DFT results

Within optB88-vdW, ordered Sc0.25Ga0.5Al0.25N [Pmm2] (remark: doubtful: it includes the strain energy of another functional's geometry) is found to have a ΔH_f of -1.1 eV atom⁻¹.

In experiments on IrGa (Pm-3m), the formation enthalpy is -86.6 kJ/mol (298 K, direct synthesis calorimetry). Within PET-OMAD-S (machine-learned potential), IrGa [P63/mmc] is found to have a ΔH_f of -0.1 eV atom⁻¹.